Simulation summary

In the lab, unstrained ZnP4 (P41212) shows a = 5.015, c = 14.54 Å. ZnP₄ (zinc tetraphosphide) [No. 92] (uniaxially strained by -1.2% along [100]) was studied in DFT (PBEsol), where its unit cell dimension c equals 14.43 Å, its density equals 3.561 g/cm3, its nearest-neighbor distance averaged over all atoms equals 2.241 Å, its shortest Zn–neighbor distance in the first coordination shell equals 2.492 Å, its maximum first-shell Zn–neighbour separation r_max equals 2.712 Å and its strain averaged over the two transverse directions equals 0.361 %.

Within DFT (PBEsol), TiPbCSn [No. 156] (at 4 GPa) (remark: doubtful) is found to have a unit cell dimension c of 16.12 Å and a relative change in volume ΔV/V0 of -4.699 %.

Within DFT (PBEsol), Fe5CoPtNi [P4/mmm] (-0.8% uniaxial strain along [010]) is found to have a unit cell dimension c of 7.257 Å, a density of 10.50 g/cm3, a nearest-neighbor distance averaged over all atoms of 2.479 Å, a shortest Pt–neighbor distance in the first coordination shell of 2.540 Å, a maximum first-shell Pt–neighbour separation r_max of 2.646 Å and a strain averaged over the two transverse directions of 0.370 %.

Within DFT (PBE), MgCdSSe [P3m1] (+1.2% biaxial strain in the (10-10) plane) is found to have a unit cell dimension c of 6.950 Å, a density of 3.857 g/cm3, a nearest-neighbor distance averaged over all atoms of 2.561 Å, a shortest Cd–neighbor distance in the first coordination shell of 2.584 Å, a maximum first-shell Cd–neighbour separation r_max of 2.650 Å and a lattice strain Δd/d0 of the (101̄0) planes of -1.202 %.

MgZnO2 [R-3m] (+0.5% uniaxial strain along [11-20]) was studied in DFT (PBEsol), where its unit cell dimension c equals 29.32 Å, its density equals 5.279 g/cm3, its nearest-neighbor distance averaged over all atoms equals 2.110 Å, its shortest Zn–neighbor distance in the first coordination shell equals 2.128 Å, its maximum first-shell Zn–neighbour separation r_max equals 2.146 Å and its strain averaged over the two transverse directions equals -0.131 %.

Experimentally, unstrained Fe2O3 (haematite (α), R-3c) has a density of 5.3 g/cm³. Within DFT (PBEsol), Fe₂O₃ (ferric oxide) [No. 167] ((101̄0) in-plane biaxial strain of +1%) is found to have a unit cell dimension c of 13.34 Å, a density of 6.237 g/cm3, a nearest-neighbor distance averaged over all atoms of 1.870 Å, a shortest O–neighbor distance in the first coordination shell of 1.867 Å, a maximum first-shell O–neighbour separation r_max of 1.954 Å and a lattice strain Δd/d0 of the (101̄0) planes of -1.527 %.

Sn₃NbSe₈ [No. 187] (uniaxially strained by +1.2% along [112̄0]) was studied in PBE+D3(BJ), where its unit cell dimension c equals 23.42 Å, its density equals 6.365 g/cm3, its nearest-neighbor distance averaged over all atoms equals 2.735 Å, its shortest Se–neighbor distance in the first coordination shell equals 2.649 Å, its maximum first-shell Se–neighbour separation r_max equals 2.791 Å and its strain averaged over the two transverse directions equals -0.332 %.

In the lab, TlSbO3 (R-3) shows a = 5.315, c = 21.514 Å (powder, X-ray diffraction). Within DFT (r2SCAN), TlSbO₃ [No. 148] (remark: doubtful) is found to have a unit cell dimension c of 21.99 Å.

LaCa₃Ge₈ [No. 115] ((100) in-plane biaxial strain of +1%) was studied in DFT (r2SCAN), where its unit cell dimension c equals 13.99 Å, its density equals 4.901 g/cm3, its nearest-neighbor distance averaged over all atoms equals 2.670 Å, its shortest Ca–neighbor distance in the first coordination shell equals 3.149 Å, its maximum first-shell Ca–neighbour separation r_max equals 3.433 Å and its lattice strain Δd/d0 of the (100) planes equals -1.867 %.

AlInGa2O6 [P-3m1] (-0.75% biaxial strain in the (10-10) plane) was studied in DFT (PBE), where its unit cell dimension c equals 12.01 Å, its density equals 5.721 g/cm3, its nearest-neighbor distance averaged over all atoms equals 1.974 Å, its shortest Ga–neighbor distance in the first coordination shell equals 1.873 Å, its maximum first-shell Ga–neighbour separation r_max equals 2.006 Å and its lattice strain Δd/d0 of the (101̄0) planes equals 0.822 %.

Within rev-vdW-DF2, MgPbO2 [P4mm] (remark: doubtful) is found to have a unit cell dimension c of 4.399 Å.

TaZrBa₂O₆ [No. 123] (uniaxially strained by +1% along [100]) was studied in DFT (PBE), where its unit cell dimension c equals 8.357 Å, its density equals 7.282 g/cm3, its nearest-neighbor distance averaged over all atoms equals 2.244 Å, its shortest O–neighbor distance in the first coordination shell equals 2.027 Å, its maximum first-shell O–neighbour separation r_max equals 2.152 Å and its strain averaged over the two transverse directions equals -0.217 %.

As measured, unstrained Al7Te10 (R32) has a = 14.395, c = 17.932 Å (crystal structure determination). Al₇Te₁₀ [No. 155] ((101̄0) in-plane biaxial strain of +0.5%) was studied in DFT (PBEsol), where its unit cell dimension c equals 17.98 Å, its density equals 4.508 g/cm3, its nearest-neighbor distance averaged over all atoms equals 2.610 Å, its shortest Al–neighbor distance in the first coordination shell equals 2.565 Å, its maximum first-shell Al–neighbour separation r_max equals 2.684 Å and its lattice strain Δd/d0 of the (101̄0) planes equals -0.282 %.

Experimentally, SiC (6H, P63mc) has a density of 3.22 g/cm³ (ceramic, commercial pressure-densified, proprietary additives). Experimentally, unstrained SiC (33R, R3m) has a = 3.073, c = 82.94 Å (hexagonal axes). 39R-silicon carbide ((112̄0) in-plane biaxial strain of -3%) was studied in DFT (PBEsol), where its unit cell dimension c equals 95.22 Å, its density equals 3.381 g/cm3, its nearest-neighbor distance averaged over all atoms equals 1.846 Å, its shortest C–neighbor distance in the first coordination shell equals 1.845 Å, its maximum first-shell C–neighbour separation r_max equals 1.869 Å and its lattice strain Δd/d0 of the (112̄0) planes equals 1.319 %.

Experimentally, unstrained CdGa2S4 (defect chalcopyrite, I-4) has a = 5.577, c = 10.08 Å (298 K) and a density of 4.03 g/cm³. Within DFT (PBEsol), defect chalcopyrite CdGa2S4 [I-4] (-1.5% uniaxial strain along [100]) is found to have a unit cell dimension c of 10.35 Å, a density of 4.054 g/cm3, a nearest-neighbor distance averaged over all atoms of 2.333 Å, a shortest Cd–neighbor distance in the first coordination shell of 2.510 Å, a maximum first-shell Cd–neighbour separation r_max of 2.513 Å and a strain averaged over the two transverse directions of 0.507 %.

MnO (manganese(II) oxide) [No. 26] was studied in DFT (PBEsol) (remark: doubtful), where its unit cell dimension c equals 5.508 Å.

C (carbon) [No. 166] (uniaxially strained by -0.5% along [11̄00]) was studied in rev-vdW-DF2 (remark: doubtful), where its unit cell dimension c equals 20.55 Å.

As measured, unstrained Zr (α, hcp, P63/mmc) has a density of 6.52 g/cm³ (293 K). As measured, unstrained Zr (α, hexagonal, P63/mmc) has a = 3.231, c = 5.146 Å. Within DFT (PBE), α-zirconium ((101̄0) in-plane biaxial strain of +1.5%) is found to have a unit cell dimension c of 5.251 Å, a density of 6.404 g/cm3, a nearest-neighbor distance averaged over all atoms of 3.203 Å, a shortest Zr–neighbor distance in the first coordination shell of 3.203 Å, a maximum first-shell Zr–neighbour separation r_max of 3.271 Å and a lattice strain Δd/d0 of the (101̄0) planes of -1.311 %.

Co2Ir [I4/mmm] was studied in DFT (PBE) (remark: not the ground state; doubtful), where its unit cell dimension c equals 10.59 Å.

PtMg₂ [No. 180] ((101̄0) in-plane biaxial strain of +2%) was studied in DFT (r2SCAN), where its unit cell dimension c equals 13.43 Å, its density equals 7.038 g/cm3, its nearest-neighbor distance averaged over all atoms equals 2.732 Å, its shortest Mg–neighbor distance in the first coordination shell equals 2.711 Å, its maximum first-shell Mg–neighbour separation r_max equals 3.606 Å and its lattice strain Δd/d0 of the (101̄0) planes equals -1.424 %.

Within DFT (PBEsol), Sr3HfTiO7 [I4mm] (+1.2% uniaxial strain along [100]) is found to have a unit cell dimension c of 20.38 Å, a density of 6.041 g/cm3, a nearest-neighbor distance averaged over all atoms of 2.123 Å, a shortest Ti–neighbor distance in the first coordination shell of 1.911 Å, a maximum first-shell Ti–neighbour separation r_max of 2.028 Å and a strain averaged over the two transverse directions of -0.235 %.

Within DFT (r2SCAN), NbVO₄ [No. 65] (remark: doubtful: the cells may be in different spin or electronic states, so their differences needn't come from the stated change) is found to have a unit cell dimension c of 3.081 Å and a shortest V–neighbor distance in the first coordination shell of 2.007 Å.

Zn₂HgSeTe₂ [No. 156] ((101̄0) in-plane biaxial strain of +4.5%) was studied in DFT (r2SCAN), where its unit cell dimension c equals 11.07 Å, its density equals 6.076 g/cm3, its nearest-neighbor distance averaged over all atoms equals 2.616 Å, its shortest Hg–neighbor distance in the first coordination shell equals 2.715 Å, its maximum first-shell Hg–neighbour separation r_max equals 2.896 Å and its lattice strain Δd/d0 of the (101̄0) planes equals -3.597 %.

Within DFT (PBEsol), AlGaO₃ [No. 161] ((101̄0) in-plane biaxial strain of +0.75%) is found to have a unit cell dimension c of 13.30 Å, a density of 5.221 g/cm3, a nearest-neighbor distance averaged over all atoms of 1.889 Å, a shortest Al–neighbor distance in the first coordination shell of 1.879 Å, a maximum first-shell Al–neighbour separation r_max of 1.983 Å and a lattice strain Δd/d0 of the (101̄0) planes of -0.506 %.

Within DFT (PBE), Fe5Ni [R-3m] (-0.8% biaxial strain in the (11-20) plane) is found to have a unit cell dimension c of 18.83 Å, a density of 6.815 g/cm3, a nearest-neighbor distance averaged over all atoms of 2.360 Å, a shortest Ni–neighbor distance in the first coordination shell of 2.370 Å, a maximum first-shell Ni–neighbour separation r_max of 2.385 Å and a lattice strain Δd/d0 of the (112̄0) planes of 1.196 %.

Within PBE+D3(BJ), Sb₂Te [No. 129] (remark: doubtful) is found to have a unit cell dimension c of 12.05 Å.

ScPb2NbO6 [Pmm2] was studied in DFT (r2SCAN) (remark: doubtful), where its unit cell dimension c equals 4.284 Å and its shortest Nb–neighbor distance in the first coordination shell equals 1.814 Å.

Within DFT (r2SCAN), Zr2Nb3C2N3 [R3m] (-2% biaxial strain in the (11-20) plane) is found to have a unit cell dimension c of 38.21 Å, a density of 7.799 g/cm3, a nearest-neighbor distance averaged over all atoms of 2.196 Å, a shortest Nb–neighbor distance in the first coordination shell of 2.163 Å, a maximum first-shell Nb–neighbour separation r_max of 2.300 Å and a lattice strain Δd/d0 of the (112̄0) planes of 1.360 %.

Within DFT (PBE), CdK₂SiSe₄ [No. 82] (uniaxially strained by +1% along [110]) is found to have a unit cell dimension c of 8.802 Å, a density of 3.561 g/cm3, a nearest-neighbor distance averaged over all atoms of 2.616 Å, a shortest Se–neighbor distance in the first coordination shell of 2.303 Å, a maximum first-shell Se–neighbour separation r_max of 2.305 Å and a strain averaged over the two transverse directions of -0.524 %.

Measurements on unstrained PbTiO3 (tetragonal perovskite, P4mm) find c = 4.14 Å. Within DFT (PBEsol), tetragonal lead titanate ((110) in-plane biaxial strain of +0.8%) (remark: doubtful) is found to have a unit cell dimension c of 4.292 Å.

Within DFT (PBE), TaZrN₂ [No. 187] (uniaxially strained by -0.75% along [112̄0]) is found to have a unit cell dimension c of 5.593 Å, a density of 11.03 g/cm3, a nearest-neighbor distance averaged over all atoms of 2.227 Å, a shortest Zr–neighbor distance in the first coordination shell of 2.293 Å, a maximum first-shell Zr–neighbour separation r_max of 2.299 Å and a strain averaged over the two transverse directions of 0.177 %.

Within DFT (PBE), Ag₆SiMoO₈ [No. 146] ((101̄0) in-plane biaxial strain of +2.25%) is found to have a unit cell dimension c of 10.32 Å, a density of 5.839 g/cm3, a nearest-neighbor distance averaged over all atoms of 1.903 Å, a shortest O–neighbor distance in the first coordination shell of 1.663 Å, a maximum first-shell O–neighbour separation r_max of 1.809 Å and a lattice strain Δd/d0 of the (101̄0) planes of -3.320 %.